Simulation summary

DFT (r2SCAN) gives InS6Y3 in Ia-3 a V/N of 25.0 Å³/atom. r2SCAN+rVV10 gives As4Ca8Cd3MgTe6 in P-3m1 an E_form of -1.43 eV/atom. DFT (r2SCAN) predicts that KBaScMoO6 in P4/nmm has a bulk modulus K of 142 GPa. DFT (r2SCAN) gives a (102) slab of Co2PaSi2 in I4/mmm a work function φ of 4.45 eV. hybrid DFT (HSE06) predicts that Ba3LaLi3O9Sm2 in C2221 (remark: 4f levels left out) has a computed energy gap of 4.39 eV. derived from HSE06, and from the study of self-trapping (r2SCAN, with the carrier's self-interaction removed) predicts that C16CuLi31N32 in I-42m has a computed bandgap minus the depth of the self-trapped hole (STH) level of 2.90 eV. DFT (r2SCAN) predicts that AsNi2Te in P-6m2 has a bulk modulus K of 123 GPa. DFT (r2SCAN) predicts that O11W4 in P2/c has a magnetic moment per atom of 0.00 μB/atom. DFT (r2SCAN) gives the (10-10) surface of Ti2VN3 in P63/mmc a work function φ of 3.10 eV. DFT (r2SCAN) gives a (0001) slab of F48Mg8PbSi7 in R-3 (remark: may be polar) a surface energy per unit area of 1.12 J/m^2. DFT (r2SCAN) gives a (10-10) slab of AlHgMg in P-3m1 a work function φ of 3.81 eV. r2SCAN+rVV10 predicts that BiMnSbS4 in Cmc21 has an E_form of -0.58 eV/atom. DFT (r2SCAN) predicts that a (100) slab of C4UZr3 in I4/mmm (remark: on (100), N next to Zr, H to C and Zr) has a r2SCAN activation energy for dissociation of adsorbed NH3 of 0.77 eV and a NH3 dissociation TS energy (r2SCAN) of -0.1 eV. DFT (r2SCAN) predicts that CsP3Pa2 in P-3m1 has a bulk modulus K of 62 GPa. DFT (r2SCAN) predicts that C3Hf8N4 in C2/m has an E_form of -1.52 eV/atom. DFT (r2SCAN) predicts that Y2Ti3O9 in Pnma has a V/N of 11.7 Å³/atom. DFT (r2SCAN) predicts that RbHf9N10 in P-6m2 has a V/N of 12.4 Å³/atom. a search for surface states (r2SCAN) predicts that Cu2Ga2MoO16W3 in P1 (remark: may differ on a face or cut of like energy; a learned potential puts a cut that couldn't be used 0.27 J/m² lower) has a computed energy range of the band gap covered by surface states of 0.00 eV, a computed extent of occupied surface states into the band gap of 0.00 eV and a computed in-gap extent of unoccupied surface states below the bulk CBM of 0.00 eV. DFT (r2SCAN) gives AlCd3Ti2 in Cmcm a D_calc of 6.72 g/cm3, an energy above the convex hull of competing phases of 124 meV/atom, a cohesive energy E_c of 2.74 eV/atom and a D(E_F) of 0.67 per eV per atom. DFT (r2SCAN) gives Co8Li3Si8Ti3V5 in Pmm2 a computed energy gap of 0.80 eV. SCAN predicts that CuNaTe2Zn in P3m1 has a computed lowest direct bandgap of 0.51 eV. hybrid DFT (HSE06) gives B2LaO6Y in R-3 a computed energy gap of 6.79 eV. r2SCAN+U predicts that strontium nickelate in P-3c1 has a D_calc of 5.38 g/cm3 and an energy above the convex hull of competing phases of -45 meV/atom. DFT (r2SCAN) predicts that SrIr2O6 in P-31m has a D_calc of 7.46 g/cm3, an energy above the convex hull of competing phases of 13 meV/atom and a cohesive energy E_c of 5.08 eV/atom. DFT (r2SCAN) predicts that Ge9Sn in P-1 has a magnetic moment per atom of 0.00 μB/atom. DFT (r2SCAN) predicts that a (010) slab of HfSc5Se8 in Immm has a surface energy per unit area of 0.54 J/m^2. DFT (r2SCAN) gives Ta3Co4Si4 in Immm a bulk modulus K of 244 GPa. r2SCAN+rVV10 gives AgBiPd in P63/mmc a V/N of 19.8 Å³/atom. DFT (r2SCAN) predicts that the (01-12) surface of MgHfAs2 in P3m1 has a surface energy per unit area of 0.72 J/m^2. DFT (r2SCAN) gives As2GeNi10Zn8 in P-3m1 a V/N of 12.9 Å³/atom. hybrid DFT (HSE06) gives Ag12Ti5SnS18 in P21 a computed energy gap of 1.24 eV. DD-r2SCANH with spin-orbit coupling gives monoclinic Cu2S3Si in Cc a computed energy gap of 2.55 eV. In experiments on it, the band gap is 2.56 eV (powder).